Computed values

| Crystal | Theory | Net moment [μB/atom] | experiment |
|---|---|---|---|
| kagome Fe3Sn2 | DFT (r2SCAN) | 1.47 | net moment = 1.26 μB/atom (roughly, at 5 K, by magnetometry, on a single crystal) |